Computed values

AgMg2InTe4 in I-42m by DD-r²SCANH with spin-orbit coupling → theoretical band gap 2.20 eV
Ga8As7P in F-43m by DD-RSH-CAM with spin-orbit coupling → theoretical band gap 1.52 eV
Ba4VN4 in P-1 by HSE06 → theoretical band gap 0.37 eV
telluronevskite (Bi3TeSe2) in P-3m1 by HSE06 with spin-orbit coupling → theoretical band gap 0.00 eV
Sn2TaNb(PO4)6 in R3 by r²SCANh → theoretical band gap 4.76 eV
Be4TeO7 in F-43m by HSE06 → theoretical band gap 3.67 eV
Al2SnO5 in Cmcm by HSE06 → theoretical band gap 5.19 eV
ZrSnTe4 in Cmc2_1 by r²SCAN+rVV10 → theoretical band gap 0.35 eV
Cu2GaAlTe4 in C2 by an optimally tuned hybrid with spin-orbit coupling → theoretical band gap 1.81 eV [experiment: Cu2GaAlTe4 (alloy, I-42d): band gap = 1.65 eV (film, optical absorption)]
Cs2PtSb2 in Cmcm by HSE06 → theoretical band gap 1.24 eV
YSb3O9 in P2_1/m by HSE06 → theoretical band gap 3.38 eV
Ge2Te3 in R-3m by HSE06 → theoretical band gap 0.00 eV
Bi24PdSb7S48 in P1 by HSE06 → theoretical band gap 1.28 eV
AgHg2AlSe4 in I-42m by HSE06 → theoretical band gap 0.99 eV
Ba11Sr4AgO16 in I4/mmm by r²SCAN0 → theoretical band gap 2.04 eV
BiCuO2 in P2_1/m by an optimally tuned hybrid with spin-orbit coupling → theoretical band gap 2.01 eV
BaAg2GeS4 in I-42m by an optimally tuned hybrid with spin-orbit coupling → theoretical band gap 2.09 eV [experiment: band gap = 2.12 eV (tetragonal)]
Ba4Zr3O10 in I4/mmm by HSE06 → theoretical band gap 4.71 eV
WS2 in P63/mmc by HSE06+D3 → theoretical band gap 1.29 eV [experiment: band gap = 1.4 eV (layered van der Waals crystal, 300 K, ionic liquid-gated ambipolar transistor transfer curves)]
CaCu2O4 in I4_1/a by DD-r²SCANH with spin-orbit coupling → theoretical band gap 2.07 eV
Mg4O(AsO4)2 in P2_1/c by DD-r²SCANH with spin-orbit coupling → theoretical band gap 7.43 eV
CsCl-type SrO by HSE06 → theoretical band gap 4.33 eV [experiment: SrO (Fm-3m): band gap = 6.0 eV]
Sr2LaSbO6 in P21/c by HSE06 → theoretical band gap 5.59 eV
Ag16BiIn15Se16S16 in C2 by HSEsol → theoretical band gap 1.20 eV